| formula | space group | system | theory | remark | highest-frequency Γ mode without LO–TO splitting [1/cm] | experimental value |
|---|---|---|---|---|---|---|
| SnLi2N2 | #164 | - | PBEsol | without LO-TO splitting | 573 | - |
| GaAl2As3 | P3m1 | +1.2% biaxial strain in the (0001) plane | r²SCAN | without LO-TO splitting | 374 | - |
| Al4PN3 | #215 | - | r2SCAN+D3(BJ) | without LO-TO splitting | 592 | - |
| chalcopyrite InLiTe2 | - | - | PBE | without LO-TO splitting | 305 | - |
| Hf2GeO6 | #71 | - | SevenNet-l3i5 (machine-learned potential) | without LO-TO splitting | 660 | - |
| Al2Ga4P5Sb | #6 | using the Ga4Al2As5Sb cell parameters | PBEsol | without LO-TO splitting | 393 | - |
| NbMoCo6 | P-6m2 | - | PET-OMat-S (machine-learned potential) | without LO-TO splitting | 282 | - |
| GaSb | - | - | PBEsol | without LO-TO splitting | 220 | highest zone-centre phonon = 226 cm⁻¹ (by Raman scattering, on a bulk sample) |
| ZnLa | #221 | - | PBEsol | without LO-TO splitting | 121 | - |
| LuTaO4 | P-4m2 | - | MACE-MPA-0+D3(BJ) (machine-learned potential) | without LO-TO splitting | 676 | - |
| CrMo2W3N6 | #12 | - | MACE-MPA-0 (machine-learned potential) | without LO-TO splitting | 621 | - |
| Sn3Zn2O5 | I4/mmm | - | LDA | without LO-TO splitting | 567 | - |
| δ′-Al3Li | - | +0.75% axial strain in the [111] direction | PBEsol | without LO-TO splitting | 374 | - |
| TiHfN2F2 | #115 | - | SevenNet-l3i5 (machine-learned potential) | without LO-TO splitting | 595 | - |
| cubic TiC | - | - | PBEsol | without LO-TO splitting | 541 | - |
| Cd3SeTe2 | #156 | -1.2% axial strain in the [0001] direction | bond-order (force field) | without LO-TO splitting | 214 | - |